Calculated properties

Crystal, Symmetry, Method, Result, experimental value
trigonal PuCl2, P-3m1, HSE06, computed gap of one spin 5.81 eV, -
Mg5RhIn2, I4/mmm, r2SCAN, interband ε2 (3 eV) 10; interband ε2 (5 eV) 2.7, -
rhombohedral CsMgAsO4, R-3, r2SCAN, shear modulus 25.9 GPa; Young's modulus 66.2 GPa; Poisson ratio 0.28; density 4.20 g/cm³; hydrostatic bulk modulus 45.6 GPa; universal anisotropy index 1.3, -
K2VCl4F, P4/mmm, r²SCAN+U+rVV10, magnetic moment 0.00 μB per atom, -
monoclinic ordered AgInSe0.5S1.5, C2, r²SCAN+rVV10, electron mass (at 16° from the normal to the bc plane) 0.12 m_e; electron mass (along b) 0.13 m_e; electron mass (at 16° from c) 0.14 m_e, -
triclinic LiUVO6, P-1, r2SCAN, volume 16.0 Å³ per atom, -
tetragonal Pt9Al2Sn, P4/mmm, r2SCAN, resistivity times mean free path along worst axis 31.1 ×10⁻¹⁶ Ω m², -
hexagonal ScTiGe, P-62m, r2SCAN, "electrons per atom (filled shells, Sc 3d) 1.9; band centre from the Fermi level (filled shells, Sc 3d) -1.53 eV; electrons per atom (filled shells, Ti 3d) 2.9; band centre from the Fermi level (filled shells, Ti 3d) -1.36 eV; electrons per atom (filled shells, Ge 4s) 1.4; band centre from the Fermi level (filled shells, Ge 4s) -8.83 eV", -
monoclinic MgNi4Sn5, C2/m, r2SCAN, reflectance (450 nm) 46 %; reflectance (550 nm) 58 %; reflectance (633 nm) 61 %; reflectance (650 nm) 61 %, -
Ta6Mo5Ni, Immm, r2SCAN, magnetic moment 0.00 μB per atom, -
triclinic SnN7H16Se3, P-1, r²SCAN+rVV10, volume 10.7 Å³ per atom, "volume 11.04 Å³/atom (293 K, diffraction)"
NaLi3Ti2O6, C2/m, r2SCAN, energy above hull 19 meV/atom; cohesive energy 5.49 eV/atom; density 3.46 g/cm³, -
monoclinic HfTa6Mo2, C2/m, r2SCAN, interband ε2 (3 eV) 19; interband ε2 (5 eV) 15, -
monoclinic ZnVMoO4, C2/c, r²SCAN+U, gap slope with pressure -9.0 meV/GPa; computed gap slope with log volume 1.60 eV; computed least direct gap slope with log volume 0.34 eV; log moment slope with log volume 0.34; hydrostatic bulk modulus 178 GPa, -
tetragonal KAu4Sn2, I-4c2, r2SCAN, wavelength (dip in reflectance) 560 nm; reflectance (dip in reflectance) 49 %, -
monoclinic TaFe2Pd8, C2/m, r2SCAN, computed band gap with spin-orbit coupling 0.00 eV, -
tetragonal CaLa4Se5, I4/m, r²SCAN+rVV10, formation energy -2.26 eV per atom, -
monoclinic MnFe(PO4)2, P2_1/m, r²SCAN+U, "electrons per atom (filled shells, Mn 3d) 4.9; band centre from the valence band top (filled shells, Mn 3d) -3.46 eV; electrons per atom (filled shells, Fe 3d) 5.6; band centre from the valence band top (filled shells, Fe 3d) -6.06 eV; electrons per atom (filled shells, P 3p) 1.0; band centre from the valence band top (filled shells, P 3p) -5.56 eV", -
trigonal CsInNpBr6, P312, HSE06, computed least direct gap 1.89 eV, -
orthorhombic ordered Ba0.75Ca0.25Se, Cmmm, r²SCAN+rVV10, formation energy -2.33 eV per atom, -
cubic Gd4RhCd, F-43m, r2SCAN, "electrons per atom (filled shells, Cd 4d) 9.9; band centre from the Fermi level (filled shells, Cd 4d) -8.83 eV", -
thortveitite-type lutetium pyrosilicate, -, r2SCAN, distance to the next valence band 0.09 eV, -
RbScTiBr6, C2/c, HSE06, computed band gap 2.17 eV, -
hexagonal Sc3Pt3Al2, P6_3/mcm, r2SCAN, colour CIELAB (L*) 76; colour CIELAB (a*) 2; colour CIELAB (b*) 4; colour CIELAB (C*) 5, -
monoclinic TlHSeO4, P2_1/m, r2SCAN, hole mass (along a) 1.4 m_e; hole mass (along b) 1.5 m_e; hole mass (normal to the ab plane) 21 m_e, -
epsilon-tricobalt nitride, -, r2SCAN, plasma frequency 1.43 eV; rms Fermi velocity 1.36 ×10⁵ m/s; resistivity times mean free path 39.5 ×10⁻¹⁶ Ω m²; lowest plasma frequency 0.94 eV; highest plasma frequency 1.61 eV; resistivity times mean free path along best axis 32.2 ×10⁻¹⁶ Ω m², -
Ba2Pd3PtSb4, P-4m2, r2SCAN, volume 24.5 Å³ per atom, -
orthorhombic ZrPd2Zn, Pmmn, r2SCAN, nearest neighbours (Pd–Zn) 2.69 Å; nearest neighbours (Zr–Pd) 2.74 Å, -
orthorhombic SrMgGa3, Cmcm, r2SCAN, "electrons per atom (filled shells, Ga 4s) 1.2; band centre from the Fermi level (filled shells, Ga 4s) -6.41 eV; electrons per atom (filled shells, Ga 4p) 2.7; band centre from the Fermi level (filled shells, Ga 4p) -2.24 eV", -
CeMo2SbO9, C2/c, r²SCAN+U, bulk over shear modulus 1.99; longitudinal sound speed 4.02 km/s; transverse sound speed 2.20 km/s; mean sound speed 2.46 km/s; Debye temperature 285 K; minimum lattice thermal conductivity 0.71 W/(m K), -
tetragonal Mg2AgGa5, I4/mmm, r2SCAN, states at the Fermi level per eV per atom of its element (Ag 4d) 0.067; states at the Fermi level per eV per atom of its element (Ga 4s) 0.13; states at the Fermi level per eV per atom of its element (Ga 4p) 0.39, -
orthorhombic Nb3Rh2Ir3, Pmmm, r2SCAN, mean Bader charge (Nb) 1.32 e; mean Bader charge (Rh) -0.63 e; mean Bader charge (Ir) -0.90 e, -